## CuInTe2 [I-42d], -0.75% biaxial strain in the (100) plane
GGA-PBEsol results
V/N: 29.4 Å³/atom
experiment: unstrained CuInTe2 (I-42d): volume 29.33 Å³/atom (diffraction)

## tetragonal Cs2AgAsCl6 [No. 123]
GGA-PBEsol results
V/N: 27.5 Å³/atom